We ran mBEEF on CrPt₆Au (P4/mmm) (spin-restricted) (remark: doubtful: it includes the strain energy of another functional's geometry) and found that its ΔE vs. ferromagnetic start is 979.8 meV per Cr atom.
When MgLaYAl (P4/nmm) is calculated with HSE03, the average DOS within approximately ±0.4 eV of the Fermi level is 0.650 states/eV per atom.
We ran PET-OMAD-S (machine-learned potential) on Pb₄SSe₂Te (P2/m) (remark: without LO-TO splitting) and found that its top zone-centre optical mode is 155 cm⁻¹.
We ran r²SCAN on BaMg₂Au₂ (I4/mmm) and found that its volume per atom is 25.2 Å³ per atom.
When MgRuO₄ (I4₁/amd) is calculated with GGA-PBEsol, the absorption edge at α = 10 μm⁻¹ is 0.647 eV, the reflectance (589 nm) is 19.19 %, the RI at 589 nm is 2.487, the imaginary part of the refractive index at 589 nm is 0.388, the RI at 193 nm is 1.658 and the imaginary part of the refractive index at 193 nm is 1.256.
When Ruddlesden-Popper Sr2TiO4 (I4/mmm) (+1.5% biaxial strain in the (001) plane) is calculated with mBJ, the hole effective mass (harmonic mean over directions) is 1.849 m₀.
When Sc2In2Al3N7 (Cm) (-2.4% uniaxial strain along [010], other dimensions held) is calculated with r²SCAN, the CBM effective mass is 0.86 m₀.
We ran HISS on Hf₂MnSe₃S₃ (Cm) (at the lattice parameters of Ti₂MnSe₃S₃) and found that its largest atomic spin magnetic moment is 3.742 Bohr magnetons.
When Pt5NiAu4 (P4/mmm) is calculated with r²SCAN, the average DOS within approximately ±0.2 eV of the Fermi level is 0.655 states/eV per atom, the near-EF spin polarization is -19.97 % and the largest atomic spin magnetic moment is 1.075 Bohr magnetons.
We ran SG4 on Hg₂SiSe₄ (I4̄2m) and found that its G_Hill is 13.26 GPa, its modulus of elasticity (Hill average) is 34.49 GPa, its C11 is 41.24 GPa, its C12 is 17.65 GPa and its C13 is 25.53 GPa.
When NdAgIn₃ (I4mm) is calculated with HSE, the average DOS within approximately ±0.2 eV of the Fermi level is 0.227 states/eV per atom, the near-EF spin polarization is 10.08 % and the largest atomic spin magnetic moment is 3.097 Bohr magnetons.
We ran HSE on Zn2InBi2 (I4/mmm) and found that its lowest Γ-point phonon frequency excluding acoustic modes (imaginary reported as negative) is 42.62 cm⁻¹.
When ZrSi₅C₆ (P4̄m2) is calculated with SCAN, the CBM effective mass is 0.90 m₀.
When Zn2Hg3S2Te3 (Cm) is calculated with r²SCAN, the average Zn-site bond length (4 nearest neighbors) is 2.522 Å.
We ran DSH on Cs₂LiAlH₆ (Fm3̄m) (at the lattice parameters of Rb₂LiAlH₆) and found that its absorption edge at α = 10 μm⁻¹ is 6.311 eV, its reflectance (589 nm) is 10.03 %, its RI at 589 nm is 1.927, its imaginary part of the refractive index at 589 nm is 0.000, its RI at 193 nm is 3.078 and its imaginary part of the refractive index at 193 nm is 0.314.
When In₂TiF₆ (P3̄m1) ([11̄00] axis strained by +2.4%, remaining dimensions unchanged) is calculated with HSE, the calculated lowest direct bandgap is 3.673 eV, the strain-induced change in total energy is -0.437 meV/atom and the uniaxial tensile stress (negative in compression) is 0.111 GPa.
We ran rVV10+SOC on VPtS₂Se₂ (Pm) and found that its average DOS within approximately ±0.2 eV of the Fermi level is 0.328 states/eV per atom, its largest atomic spin magnetic moment is 1.064 Bohr magnetons and its magnitude of the largest atomic orbital magnetic moment is 0.011 Bohr magnetons.
We ran DFT-LDA on D019 WCo3 (P63/mmc) and found that its average DOS within approximately ±0.2 eV of the Fermi level is 0.999 states/eV per atom.
We ran GGA-PBEsol on OsAlO₄ (P2₁/c) and found that its net magnetization is 0.10 μ_B/atom.
When RaMnTeO₆ (P312) (under 6 GPa) is calculated with GGA-PBEsol, the largest atomic spin magnetic moment is 2.650 Bohr magnetons.
When InGaMgO4 (R3m) (-1.6% biaxial strain in the (0001) plane) is calculated with optB88-vdW (remark: doubtful), the hole effective mass (harmonic mean over directions) is 2.765 m₀.
When Pt3HgIn2 (P4/mmm) (+4.5% biaxial strain in the (001) plane) is calculated with r²SCAN, the volume per atom is 17.8 Å³ per atom.
When potassium oxide (R3̄m) is calculated with rev-vdW-DF2, the volume per atom is 24.6 Å³ per atom. In the lab, K2O (Fm-3m) shows a volume of 22.22 Å³/atom (diffraction).
When Co₇Cu (Fm3̄m) is calculated with DFT-LDA, the average DOS within approximately ±0.2 eV of the Fermi level is 1.142 states/eV per atom, the near-EF spin polarization is -67.41 % and the largest atomic spin magnetic moment is 1.558 Bohr magnetons.
When Ta₂CoB₂ (Immm) is calculated with DFT-LDA, the average DOS within approximately ±0.2 eV of the Fermi level is 0.562 states/eV per atom.
When Mn₆PtPd (Fm3̄m) is calculated with GGA-PBEsol, the net magnetization is 0.34 μ_B/atom.
When Ni2Au2In5Bi (P3m1) is calculated with HSE (remark: doubtful: it relaxed to a cell whose proportions differ from the given one's by over 8%), the formation energy per atom is -0.11 eV/atom.
We ran r²SCAN on Zr₂BiAs (R3̄m) and found that its average DOS within approximately ±0.2 eV of the Fermi level is 0.443 states/eV per atom, its avg. Fermi velocity vF is 3.921 10⁵ m/s, its G_Hill is 53.19 GPa, its modulus of elasticity (Hill average) is 135.8 GPa, its C11 is 162.5 GPa and its C12 is 57.02 GPa.
We ran GGA-PBEsol on Zr3NbMg2C2 (P-3m1) (P3m1 order with 0% unlike pairs) and found that its formation energy per atom is -0.45 eV/atom.
When MoCu₈ (I4/mmm) is calculated with PET-MAD-S 1.6 (machine-learned potential), the lowest Γ-point phonon frequency excluding acoustic modes (imaginary reported as negative) is -70.34 cm⁻¹.
When Au₂Ag₆Bi (Immm) (under 3 GPa) is calculated with HSE, the volume per atom is 18.5 Å³ per atom.
We ran LDA (VWN) on Pb₂SnNb₃O₉ (Cmmm) and found that its average DOS within approximately ±0.4 eV of the Fermi level is 0.369 states/eV per atom.